First-principles data

According to GGA-PBEsol, Ba₃Mg₃SbAs₂H₃ (#146) has a static dielectric constant κ of 15.6.

At the r2SCAN+rVV10 level, TiRuAl4 (Amm2) shows a ΔE_f of -0.48 eV/atom.

At the MS-B86bl level, TiNi (P4/nmm) shows a computed E_gap of 0.00 eV. As measured, TiNi (austenite, Pm-3m) has a band gap of 0 eV (metallic, no gap).

At the PBE0 level, BeCdSe₂ (#8) ((010) biaxial strain, ε = -1.5%) shows a computed E_gap of 3.32 eV.

At the r²SCAN level, La2PtSn3 (Imm2) (remark: without LO-TO splitting) shows a maximum zone-center phonon frequency (no LO-TO splitting) of 215 1/cm.

According to r²SCAN, BaIn₂O₄ (#227) (external pressure of 3 GPa) has an average volume per atom of 15.7 Å3/atom. When BaIn2O4 (P21/c) at ambient pressure is measured, the volume is 14.68 Å³/atom (diffraction).

At the HSE level, Ca₆SeTe₃S₂ (#5) shows an average volume per atom of 28.3 Å3/atom.

According to optB88-vdW, CaHfN₂ (#129) has a computed direct band gap of 1.888 eV.